First-principles data

With rMS-RPBEl, we obtain for Hf2Zr2As (P-3m1, No. 164) an average volume per atom of 22.1 Å³ per atom.

Calculations on Cs2La2ZnCdSe6 (Amm2) with WC (remark: doubtful: it includes the strain energy of another functional's geometry) yield an E_f of -1.47 eV/atom.

Calculations on ZrS2Br2 (C2/m, No. 12) ((001) in-plane biaxial strain of +2%) with BEEF-vdW yield an average volume per atom of 29.8 Å³ per atom.

Calculations on LiYAuTl (F-43m) with LDA yield an average volume per atom of 19.1 Å³ per atom.

Calculations on HgGeF6 (R-3, No. 148) with AM05 yield an average electron effective mass of 0.52 m0.

With PBEsol, we obtain for CaLu2O4 (Fd-3m, No. 227) a VRH Poisson's ratio of 0.326, a longitudinal wave velocity of the polycrystalline aggregate of 5.173 km s⁻¹, a polycrystalline transverse sound velocity of 2.629 km s⁻¹ and a θD^el of 357.7 K.

Calculations on CdTa2O6 (Imm2, No. 44) with r²SCAN+D3(BJ) (remark: doubtful: it includes the strain energy of another functional's geometry) yield an E_f of -2.71 eV/atom.

Calculations on YNaSTe (R3m, No. 160) (with the lattice vectors of YInSTe) with PET-MAD-S 1.6 (machine-learned potential) (remark: without LO-TO splitting) yield a maximum zone-center phonon frequency (no LO-TO splitting) of 241 cm-1.

Calculations on HgTe (P4_2/mnm, No. 136) with PBEsol0 yield an average volume per atom of 35.6 Å³ per atom. In experiments on HgTe (F-43m), the volume is 33.70 Å³/atom (diffraction).

Calculations on MgZn4S4Se (R3m, No. 160) ((0001) in-plane biaxial strain of +2%) with r2SCAN yield a theoretical band gap Eg of 2.18 eV.

Calculations on In5As3SO2 (Pmm2, No. 25) (uniaxially strained by +0.8% along [100]) with r2SCAN yield an E(ε) − E(0) of 0.409 meV per atom and an axial stress under uniaxial loading (tensile positive) of 0.620 GPa.

With PBEsol, we obtain for Ba2Sr2Mg4Si3Ge (I4mm, No. 107) (remark: without LO-TO splitting) a maximum zone-center phonon frequency (no LO-TO splitting) of 287 cm-1.